DFT results

| compound | symmetry | method | V/N [Å3/atom] | experiment |
|---|---|---|---|---|
| L12 triiron aluminide | - | HSE03 | 12.9 | - |
| Cd2Zn2Hg2S5Te | P1 | HSE | 25.1 | - |
| MgCa4Te3S2 | Imm2 | r²SCAN | 27.8 | - |
| Zr2Co2Al | Immm | EAM (force field) | 16.6 | - |
| AgLaS2O8 | P-3m1 | GGA-PBEsol | 14.7 | - |
| Cu2MgI4 | I-42m | HSE | 33.7 | - |
| NbRbCsCl4Br2 | I-4m2 | PET-OMat-S (machine-learned potential) | 34.1 | - |
| Ga6Te5Se | Cm | rVV10 | 30.4 | - |
| CaGeO3 (calcium metagermanate) | I4/mcm | rigid-ion Morse (force field) | 10.5 | CaGeO3 (Pnma): volume 10.32 Å³/atom (diffraction) |
| SrNi2Si | Pmmn | r²SCAN | 18.3 | - |
| Au2Pd6Nb | Immm | PET-OMAD-S (machine-learned potential) | 15.2 | - |
| Cu2GeSe3 (copper germanium selenide) | Cmc2_1 | GGA-PBEsol | 21.1 | Cu2GeSe3 (Cc): volume 21.48 Å³/atom (293 K, diffraction) |